DFT results

Au2NiIn (I4/mmm, #139)
functional: optB86b-vdW
near-Fermi-level density of states (DOS, window half-width ≈ 0.2 eV): 0.493 states/eV per atom
Fermi velocity averaged over the Fermi surface: 7.755 10⁵ m/s

CuInSn2O6 (R3, #146)
functional: OFR2
remark: doubtful: the average over energy may be far from the value at the Fermi level itself, and can even change the other way
near-Fermi-level density of states (DOS, window half-width ≈ 0.2 eV): 0.744 states/eV per atom

Li6Cu2In (Immm, #71)
functional: HSE06 hybrid DFT
near-Fermi-level density of states (DOS, window half-width ≈ 0.2 eV): 0.309 states/eV per atom

D03 trimanganese silicide, +1% biaxial strain in the (001) plane
functional: r2SCAN meta-GGA
near-Fermi-level density of states (DOS, window half-width ≈ 0.2 eV): 0.575 states/eV per atom
Fermi velocity averaged over the Fermi surface: 2.606 10⁵ m/s
spin polarisation near the Fermi level: 58.71 %
maximum spin magnetic moment on a single atom: 2.886 μ_B
observed: unstrained Mn3Si (Fm-3m): ordered moment = 0.19 μB (single crystal, for Mn, single-crystal neutron diffraction)

Ba2CuP2 (Cmc2_1, #36), +4.5% shear strain between [100] and [001]
functional: optPBE-vdW
near-Fermi-level density of states (DOS, window half-width ≈ 0.2 eV): 0.619 states/eV per atom

Pt3Al4 (R-3m, #166)
functional: MS-PBEl
near-Fermi-level density of states (DOS, window half-width ≈ 0.2 eV): 0.359 states/eV per atom

Nb3MoRu2 (P4/mmm, #123)
functional: r2SCAN meta-GGA
remark: doubtful
near-Fermi-level density of states (DOS, window half-width ≈ 0.2 eV): 0.708 states/eV per atom

Sr2Fe3O5 (Immm, #71)
functional: BEEF-vdW
near-Fermi-level density of states (DOS, window half-width ≈ 0.2 eV): 0.381 states/eV per atom
spin polarisation near the Fermi level: -75.72 %
maximum spin magnetic moment on a single atom: 3.440 μ_B